Calculated properties

compound, space group, case, theory, result, measured
Rb₂Ag₂TiSe₄, C222, -, HSE06, volume 29.8 Å³/atom, -
monoclinic benzene (C₆H₆), -, -1.5% (001) biaxial strain, rVV10, volume 9.1 Å³/atom, "unstrained C6H6 (P21/c): volume = 8.37 Å³/atom (120 K, diffraction)"
VMoNi₈, P4/m, uniaxial strain ∥ [100]: -1.6%, r2SCAN+SOC, "near-Fermi-level density of states (DOS, window half-width ≈ 0.2 eV) 1.113 states/eV per atom", -
Hf₅C₄O, R-3m, uniaxial strain ∥ [11-20]: -3%, r²SCAN, c 40.23 angstrom; calculated density 13.02 g/cm3; average nearest-neighbor distance 2.249 angstrom; shortest Hf–neighbor distance in the first coordination shell 2.195 angstrom; longest Hf–X distance (X = first-shell neighbor) 2.395 angstrom; average lateral strain 0.637 %, -